[HSE06] MgTiN2 [R-3m, No. 166], 4.5 GPa: calculated E_g^dir = 2.618 eV
[SOGGA11-X] ZnPbSn2P3Sb [P1, No. 1], under biaxial strain of -1% in the (100) plane: calculated E_g^dir = 2.508 eV
[DD-r2SCANH] Hg2Zn4TeSSe4 [C2, No. 5], strained +3.6% in shear between [100] and [010]: calculated E_g^dir = 1.395 eV
[HSE06] LiAsF6 [Fm-3m], on the lattice of LiPF6: calculated E_g^dir = 8.440 eV
[r2SCAN] Hf4GeSn3 [P-43m], on the lattice of Pb4GeSn3: calculated E_g^dir = 0.359 eV
[TASK] Al2SiS [I-42d, No. 122], +1% strain applied along the [100] axis: calculated E_g^dir = 2.244 eV
[B1WC] ordered Mg0.25Zn0.75Se [R3m, No. 160]: calculated E_g^dir = 2.360 eV
[HSE06] Sr2CaSe3 [P-3m1, No. 164], lattice parameters set to Sr2CaS3 values: calculated E_g^dir = 3.563 eV
[r2SCAN] MgZn2Te3 [Cmc21]: calculated E_g^dir = 2.268 eV
[DD-PBE0] gamma-tellurium dioxide: calculated E_g^dir = 4.940 eV [observed: TeO2 (alpha-TeO2 (paratellurite), P41212): smallest direct gap = 3.79 eV (powder, diffuse reflectance spectroscopy)]
[HSE06] FeB2 (iron diboride) [Pnma, No. 62], 10 GPa: calculated E_g^dir = 1.454 eV
[r2SCAN] Mg2GeZn2O5 [R3m]: calculated E_g^dir = 1.154 eV
[WC] SnSi2 [I-4m2, No. 119], under biaxial strain of -2% in the (001) plane: calculated E_g^dir = 0.277 eV
[HSE06] Hg3Zn3SeTe5 [P3m1, No. 156]: calculated E_g^dir = 0.434 eV
[HLE17] B4PAs2Sb [R3m, No. 160], under biaxial strain of -0.5% in the (11-20) plane: calculated E_g^dir = 1.882 eV
[HSE06] CsMgI3 (cesium magnesium iodide) [P6_3/mmc, No. 194]: calculated E_g^dir = 4.280 eV [observed: band gap = 4.8 eV (CsNiCl3 type, approximate value)]